Simulation summary

## BaMg2Al3 (P6/mmm, hexagonal)
DFT (PBEsol) results
average volume per atom: 23.3 Å³ per atom

## ZrO2 (Pnma)
r²SCAN+rVV10 results
average volume per atom: 11.8 Å³ per atom
measured: ZrO2 (P21/c): volume 11.88 Å³/atom (diffraction)

## BaZnOTe (R3m, rhombohedral)
DFT (r2SCAN) results
average volume per atom: 26.0 Å³ per atom

## Hg4SiSe6 (Cc, monoclinic)
r²SCAN+rVV10 results
average volume per atom: 26.3 Å³ per atom
measured: volume 25.87 Å³/atom (diffraction)

## LaSiH (Cmcm, orthorhombic)
DFT (r2SCAN) results
average volume per atom: 18.1 Å³ per atom

## MoN (P63/mmc, hexagonal)
DFT (r2SCAN) results
average volume per atom: 10.0 Å³ per atom
measured: MoN (P63mc): volume 10.01 Å³/atom (diffraction)

## AgBr (P4/nmm)
vdW-DF-cx results
average volume per atom: 23.6 Å³ per atom
measured: AgBr (Fm-3m): volume 24.07 Å³/atom (diffraction)

## ScBe4B (P6/mmm, hexagonal)
DFT (r2SCAN) results
average volume per atom: 9.7 Å³ per atom

## AcNbO3 (Imma)
DFT (PBEsol) results
average volume per atom: 13.5 Å³ per atom

## Mg2PtSi (P63/mmc, hexagonal)
DFT (r2SCAN) results
average volume per atom: 17.3 Å³ per atom
measured: volume 16.73 Å³/atom (diffraction)

## Rb2P2S6 (Immm)
HSE06+D3 results
average volume per atom: 25.6 Å³ per atom

## Rb2Ga12Se13 (P-6, hexagonal)
r²SCAN+rVV10 results
average volume per atom: 29.7 Å³ per atom